Computed values

## Y2SeO5 in #39
r2SCAN+D3(BJ) results
average volume per atom: 14 Å3/atom

## AlZr12Si5C6 in #189
OFR2 results
electronic DOS in a window of about ±0.4 eV centered on the Fermi energy: 0.357 states/eV per atom

## Pb2STe in #160, biaxially strained by +0.5% in the (0001) plane
SevenNet-l3i5 (machine-learned potential) results
E_strained − E_unstrained: 0.281 meV atom⁻¹
mean biaxial stress (tension positive): 0.289 GPa

## AlFeRe in #107
DFT-PBEsol results
electronic DOS in a window of about ±0.2 eV centered on the Fermi energy: 0.907 states/eV per atom
⟨v_F⟩: 1.726 10⁵ m/s

## MoRb2OCl5 in #107, ε_biax = +2% in the (110) plane, all other strains zero
DFT (LDA) results
magnetic moment per atom: 0.1 μB/atom

## Cd4BeS5 in #160
PET-OMat-S (machine-learned potential) results
lowest q = 0 optical phonon frequency ν_opt (minus sign if imaginary): 31.66 cm-1

## Co9Zr2Hf in #166, biaxially strained by +1% in the (0001) plane
DFT-r2SCAN results
electronic DOS in a window of about ±0.4 eV centered on the Fermi energy: 1.425 states/eV per atom
E_strained − E_unstrained: 3.526 meV atom⁻¹
mean biaxial stress (tension positive): 4.172 GPa

## Cd5Hg3S8 in P3m1, P3m1 order with 38% unlike pairs
DFT-PBEsol results
lowest photon energy hν with α ≥ 10 μm⁻¹: 2.250 eV
power reflection coefficient at 589 nm: 22.97 %
refractive index at 589 nm: 2.762
extinction coefficient κ (λ = 589 nm): 0.437
refractive index at 193 nm: 2.559
extinction coefficient κ (λ = 193 nm): 1.885

## Bi3SbS3 in P21/m, -1% biaxial strain in the (100) plane
revM06 results
calculated E_gap: 2.4 eV

## Sn4Zn4Te3Se5 in Cmm2, Cmm2 order with 25% unlike pairs
vdW-DF results
electronic DOS in a window of about ±0.4 eV centered on the Fermi energy: 0.098 states/eV per atom

## NbTaAsP in #8
SevenNet-0 (machine-learned potential) results
average volume per atom: 17 Å3/atom

## cadmium titanate in #62
M08-SO results
calculated E_gap: 7.0 eV
expt.: band gap = 2.8 eV (powder, diffuse reflectance)

## PdTe5 in #12, biaxially strained by +1% in the (001) plane
rSCAN results
electronic DOS in a window of about ±0.2 eV centered on the Fermi energy: 0.135 states/eV per atom

## CoTaSi in #129
DFT-r2SCAN results
electronic DOS in a window of about ±0.4 eV centered on the Fermi energy: 0.558 states/eV per atom
total-energy difference E − E(ordered F-43m): 583.7 meV atom⁻¹

## Cu4NiPt5 in #123
EAM (force field) results
average volume per atom: 13 Å3/atom

## Cu2Sc2Ba3O5S2 in #139, biaxially strained by -0.5% in the (110) plane
MACE-MPA-0 (machine-learned potential) results
E_strained − E_unstrained: 0.427 meV atom⁻¹
mean biaxial stress (tension positive): -0.800 GPa

## MgSnCl6 in R-3
DFT-PBEsol results
remark: without LO-TO splitting
maximum zone-center phonon frequency (no LO-TO splitting): 301 cm-1

## Fe3Ni7 in C2/m, +1.5% biaxial strain in the (001) plane
PBEsol+DMFT results
calculated E_gap: 0.0 eV

## MgSiBi2 in #123
optB88-vdW results
average volume per atom: 27 Å3/atom

## Sn6Ag4AuCo in #164
MACE-MPA-0 (machine-learned potential) results
elastic stiffness constant C44: 22.60 GPa
Poisson's ratio from the Hill-averaged bulk and shear moduli: 0.388
polycrystalline longitudinal sound velocity: 3.043 km/s
transverse acoustic velocity v_T in polycrystalline form: 1.300 km/s
Debye temperature from elastic constants: 154.6 K

## V2TaC2 in #166
DFT-r2SCAN results
average volume per atom: 11 Å3/atom

## Ga2Ca2O5 in #46, biaxially strained by +1% in the (001) plane
DFT-r2SCAN results
maximum distance from Ca to its first-shell neighbors: 2.563 Å
perpendicular strain ε_⊥ along the (001) normal: -0.688 %

## Al4NiPtRu2 in #99
HSEsol results
electronic DOS in a window of about ±0.2 eV centered on the Fermi energy: 0.235 states/eV per atom

## Ca2Pb2Sb2Se in #139
GLLB-SC results
m_h* (harmonic average over directions): 0.188 mₑ